PBEsol gives YVO3 in #74 (+2% uniaxial strain along [010], other dimensions held) a total magnetic moment per atom of 0.40 Bohr magnetons per atom.
MACE-MPA-0 (machine-learned potential) gives Na2InCrO4 in #12 (-1.5% biaxial strain in the (001) plane) a cell volume per atom of 11.7 Å^3/atom.
PBE+D3(BJ) gives α-Bi2SeO5 in Aem2 a cell volume per atom of 16.1 Å^3/atom. In experiments on Bi2SeO5 (Aem2), the volume is 15.91 Å³/atom (293 K, diffraction).
PBE gives InGaPAs in Pmm2 a cell volume per atom of 25.0 Å^3/atom.
r²SCAN predicts that ZrRuGe2Si2 in #5 (-3% uniaxial strain along [010]) (remark: doubtful: the average over energy may be far from the value at the Fermi level itself, and can even change the other way) has a DOS within ~0.2 eV of EF of 0.196 states/eV per atom.
HSE06@PBE gives In2GaAlN4 in #6 (+2% uniaxial strain along [001]) a calculated energy band gap of 1.67 eV.
MACE-MPA-0 (machine-learned potential) gives ScGa2In3N6 in #12 (+2% uniaxial strain along [001]) an energy relative to the unstrained structure of 3.645 meV/atom and a uniaxial stress (tension positive) of 4.919 GPa.
SevenNet-0 (machine-learned potential) predicts that L12 TiNi3 has a cell volume per atom of 11.7 Å^3/atom. Experimentally, TiNi3 (P63/mmc) has a volume of 11.67 Å³/atom (diffraction).